- Sn3SeTe2 (space group C2/c), -0.8% (001) biaxial strain: PET-OMAD-S (machine-learned potential) volume 29.3 Å³ per atom
- CoBiO (space group R-3m): DFT (r2SCAN) calculated band gap 0.00 eV
- Pb4MgSe4Te (space group R3m): hybrid DFT (HSE06) calculated smallest direct gap 0.734 eV
- SrO2 (space group Pnma), +1% biaxial strain in the (010) plane: DFT (r2SCAN) volume 17.7 Å³ per atom; vs experimental value: unstrained SrO2 (I4/mmm): volume = 13.76 Å³/atom (diffraction)
- InGaB5Sb7 (space group R3m): PET-OMat-S (machine-learned potential) formation energy 0.39 eV per atom
- zinc silicon phosphide (ZnSiP2) (space group Pna21), uniaxial strain ε = -1.5% along [100]: MACE-MPA-0 (machine-learned potential) volume 19.5 Å³ per atom
- WAs (space group P4/nmm): HSE03 density of states within about 0.2 eV of the Fermi level 0.387 states/eV per atom, mean Fermi velocity 7.622 10⁵ m/s
- Co2Ir2NiAg (space group Amm2), FM configuration: optB88-vdW+SOC largest spin moment on one atom 1.415 μB, largest orbital moment on one atom, in size 0.132 μB
- NaSbTe2 (space group Fdd2): DFT (r2SCAN) volume 32.7 Å³ per atom
- Sr2NCl (space group Fd-3m): DFT (r2SCAN) electron effective mass 0.49 electron masses
- AgAlSiTe4 (space group I-4), +0.8% uniaxial strain along [001]: DFT (PBEsol) volume 29.6 Å³ per atom
- In2TiS3 (space group P21/m), lattice fixed to that of In2TiSe3: hybrid DFT (HSE06) calculated smallest direct gap 0.521 eV
- Mg2RhAl3 (space group R-3m): hybrid DFT (HSE06) calculated band gap 0.00 eV
- TiBi2Sb (space group Cmc21): hybrid DFT (HSE06) lowest optical phonon at the zone centre (negative if imaginary) 41.12 cm⁻¹
- HfCoSi (space group Pnma), -1% (010) biaxial strain: rMS-RPBEl density of states within about 0.4 eV of the Fermi level 0.656 states/eV per atom
- NbMoTi2O8 (space group C222): LAK calculated band gap 0.00 eV
- Lu2Ni4InSi3 (space group P-4m2): SevenNet-l3i5 (machine-learned potential) shear modulus (Hill average) 38.08 GPa, Young's modulus (Hill average) 104.5 GPa, elastic constant C11 178.1 GPa, elastic constant C12 107.8 GPa, elastic constant C13 118.0 GPa, elastic constant C33 174.2 GPa
- Mo4CuGeC2 (space group P-6m2), lattice fixed to that of Mo4AuGeC2: HSE12s calculated band gap 0.00 eV
- Li3NbS2Se2 (space group Cmm2), +1.6% biaxial strain in the (100) plane, other dimensions held: SCAN electron effective mass 1.81 electron masses
- Ni5Ag3In4 (space group P3m1), under uniaxial strain of +4.5% in the [11-20] direction, other dimensions fixed: DFT (PBEsol) density of states within about 0.4 eV of the Fermi level 0.651 states/eV per atom, uniaxial stress, positive in tension 7.756 GPa
- Nb2Co4Al3 (space group P-3m1): DFT (PBEsol) volume 13.0 Å³ per atom
- MgBeCd2Te4 (space group P3m1): DFT (PBEsol) bulk modulus 42 GPa
- CGa4Cl6O (space group R3m): HSE06+D3 volume 26.6 Å³ per atom
- ZnIn2 (space group Fm-3m): DFT (PBEsol) (remark: doubtful) mean Fermi velocity 13.69 10⁵ m/s
- MoRu4Co3 (space group Cmm2): DFT (PBEsol) volume 12.4 Å³ per atom
- ScPS2Se2 (space group P1): DFT (PBEsol) (remark: without LO-TO splitting) highest zone-center phonon 554 cm⁻¹
- Ca2Ir3Sn (space group R-3m): WC density of states within about 0.2 eV of the Fermi level 0.847 states/eV per atom
- Ni7Sn (space group P-6m2): SCAN+rVV10 magnetic moment 0.48 μB per atom
- In2AlSbAs2 (space group Imm2): PET-OMat-S (machine-learned potential) shear modulus (Hill average) 25.82 GPa, Young's modulus (Hill average) 65.79 GPa, Poisson's ratio (Hill average) 0.274, Vickers hardness (empirical estimate) 3.899 GPa, longitudinal speed of sound in a polycrystal 4.104 km/s, transverse speed of sound in a polycrystal 2.290 km/s
- zirconium pentatelluride (ZrTe5) (space group Cmcm), uniaxial strain ε = -1.5% along [001]: r2SCAN+D3(BJ) lattice constant a 4.031 Å, lattice constant b 14.78 Å, lattice constant c 13.47 Å, density 6.037 g/cm³, mean distance to the nearest neighbour 2.885 Å, shortest distance from Zr to its first shell of neighbours 2.956 Å; vs experimental value: ZrTe5 (orthorhombic Cmcm): a = 3.98, b = 14.5, c = 13.72 Å (earlier experimental structure determination, on the paper's own axes); unstrained ZrTe5 (Cmcm): density = 6.079 g/cm³ (298 K, pycnometry)
- Zr2CoNi (space group Amm2): TPSS density of states within about 0.2 eV of the Fermi level 0.843 states/eV per atom, mean Fermi velocity 2.975 10⁵ m/s
- LaCoPb (space group P4/nmm): DFT (LDA) (remark: without LO-TO splitting) highest zone-center phonon 176 cm⁻¹